{"formula": "wurtzite InAs", "sg": "P6₃mc, No. 186", "experimental value": "InAs (wurtzite, P63mc): band gap 0.44 eV (nanostructure, 300 K, polarized photocurrent spectroscopy)", "xc": "HSE06", "calculated E_gap [eV]": 0.44}
{"formula": "In2BrCl", "sg": "Pmmn", "case": "2 + 2 superlattice", "xc": "GW (G₀W₀@r2SCAN)", "calculated E_gap [eV]": 2.10}
{"formula": "Mg₂C₃", "sg": "C2/m, No. 12", "xc": "HSE06", "calculated E_gap [eV]": 2.37}
{"formula": "Ti₂AlInN", "sg": "P2/m, No. 10", "case": "superlattice period 1 + 1", "xc": "mBEEF", "calculated E_gap [eV]": 0.00}